barium scandium tantalum oxide (Ba2ScTaO6) (Pmm2, no. 25) was studied in DFT (PBEsol), where its a equals 4.084 Å, its unit-cell parameter b equals 8.274 Å, its length of lattice vector c equals 4.091 Å, its crystallographic density Dx equals 7.167 g/cm^3 and its mean NN distance equals 2.156 Å. Within DFT (PBE), ordered Ga0.75Al0.25N (Cm, no. 8) (-3% biaxial strain in the (010) plane) is found to have an a of 11.41 Å, a unit-cell parameter b of 3.263 Å, a length of lattice vector c of 5.366 Å, a crystallographic density Dx of 5.500 g/cm^3, a mean NN distance of 1.909 Å and a shortest center-to-vertex distance in the Al coordination polyhedron of 1.880 Å. intermetallic Ag3Al5 (Amm2, no. 38) was studied in DFT (PBEsol), where its a equals 2.902 Å, its unit-cell parameter b equals 7.984 Å, its length of lattice vector c equals 11.24 Å, its crystallographic density Dx equals 5.845 g/cm^3 and its mean NN distance equals 2.780 Å. Within DFT (PBEsol), chromium nickel telluride (CrNiTe2) (P-3m1, no. 164) (+1.5% uniaxial strain along [11-20]) is found to have an a of 3.949 Å, a length of lattice vector c of 5.579 Å, a crystallographic density Dx of 7.992 g/cm^3, a mean NN distance of 2.656 Å, a shortest center-to-vertex distance in the Cr coordination polyhedron of 2.699 Å and a maximum distance from Cr to its first-shell neighbors of 2.790 Å. Within DFT (PBE), tungsten rhenium oxide (WReO6) (P4/mmm, no. 123) (at 12 GPa) is found to have an a of 3.756 Å, a length of lattice vector c of 7.515 Å, a crystallographic density Dx of 7.300 g/cm^3, a mean NN distance of 1.871 Å, a maximum distance from Re to its first-shell neighbors of 1.878 Å and a volumetric strain of -4.482 %. Within r2SCAN meta-GGA, ordered In0.25Ga0.75As (Amm2, no. 38) (+1.5% biaxial strain in the (001) plane) is found to have an a of 4.148 Å, a unit-cell parameter b of 8.300 Å, a length of lattice vector c of 11.41 Å, a crystallographic density Dx of 5.273 g/cm^3, a mean NN distance of 2.489 Å and a shortest center-to-vertex distance in the As coordination polyhedron of 2.452 Å. Ni2GeSi (Pmn21) was studied in DFT (PBE), where its a equals 3.391 Å, its unit-cell parameter b equals 5.331 Å, its length of lattice vector c equals 5.742 Å, its crystallographic density Dx equals 6.979 g/cm^3, its mean NN distance equals 2.323 Å and its shortest center-to-vertex distance in the Ge coordination polyhedron equals 2.367 Å. boron nitride (BN) (P-6m2, no. 187) (-0.8% biaxial strain in the (0001) plane) was studied in rev-vdW-DF2, where its a equals 2.490 Å, its length of lattice vector c equals 6.475 Å, its crystallographic density Dx equals 2.370 g/cm^3, its mean NN distance equals 1.438 Å, its shortest center-to-vertex distance in the N coordination polyhedron equals 1.438 Å and its maximum distance from N to its first-shell neighbors equals 1.438 Å. In the lab, unstrained BN (phase not stated) shows a density of 2.3 g/cm³ (pyrolytic). In the lab, unstrained BN (α-BN, graphite type, P-6m2) shows a = 2.504, c = 6.674 Å. RuMoCN (P-6m2, no. 187) (at 2 GPa) was studied in DFT (PBEsol), where its a equals 2.861 Å, its length of lattice vector c equals 11.08 Å, its crystallographic density Dx equals 9.436 g/cm^3, its mean NN distance equals 2.128 Å, its shortest center-to-vertex distance in the N coordination polyhedron equals 2.113 Å and its maximum distance from N to its first-shell neighbors equals 2.208 Å. rhodium silicide (Rh3Si2) (P-3m1, no. 164) was studied in DFT (PBEsol), where its a equals 3.967 Å, its length of lattice vector c equals 5.071 Å, its crystallographic density Dx equals 8.768 g/cm^3, its mean NN distance equals 2.404 Å, its shortest center-to-vertex distance in the Rh coordination polyhedron equals 2.379 Å and its maximum distance from Rh to its first-shell neighbors equals 2.886 Å. Zr3NbTi4Si8 (Pmm2) (-1.6% biaxial strain in the (001) plane) was studied in DFT (PBE), where its a equals 3.679 Å, its unit-cell parameter b equals 7.519 Å, its length of lattice vector c equals 9.243 Å, its crystallographic density Dx equals 5.084 g/cm^3, its mean NN distance equals 2.605 Å and its shortest center-to-vertex distance in the Zr coordination polyhedron equals 2.675 Å. Co2PtNi2 (R3m) was studied in DFT (PBEsol), where its a equals 2.568 Å, its length of lattice vector c equals 30.55 Å, its crystallographic density Dx equals 12.28 g/cm^3, its mean NN distance equals 2.458 Å, its shortest center-to-vertex distance in the Ni coordination polyhedron equals 2.446 Å and its maximum distance from Ni to its first-shell neighbors equals 2.640 Å. Within DFT (PBE), KLaTe2 (R-3m) is found to have an a of 4.722 Å, a length of lattice vector c of 24.67 Å, a crystallographic density Dx of 4.531 g/cm^3, a mean NN distance of 3.337 Å, a shortest center-to-vertex distance in the K coordination polyhedron of 3.591 Å and a maximum distance from K to its first-shell neighbors of 3.591 Å. As measured, KLaTe2 (R-3m) has a = 4.666, c = 24.411 Å (diffraction). Cs2TlNiF6 (Fm-3m) (at 10 GPa) was studied in DFT-LDA, where its a equals 8.368 Å, its crystallographic density Dx equals 7.286 g/cm^3, its mean NN distance equals 2.133 Å, its shortest center-to-vertex distance in the Ni coordination polyhedron equals 1.869 Å, its maximum distance from Ni to its first-shell neighbors equals 1.869 Å and its volumetric strain equals -11.21 %. Within DFT (PBE), chromium aluminum tin silicide (CrAl9Sn3Si5) (P-62m, no. 189) is found to have an a of 6.890 Å and a length of lattice vector c of 7.966 Å. Within DFT (PBE), intermetallic TaNbRu5Co (Immm, no. 71) (+1.5% uniaxial strain along [100]) is found to have an a of 5.542 Å, a unit-cell parameter b of 5.466 Å, a length of lattice vector c of 7.643 Å, a crystallographic density Dx of 12.02 g/cm^3, a mean NN distance of 2.727 Å and a shortest center-to-vertex distance in the Ta coordination polyhedron of 2.727 Å.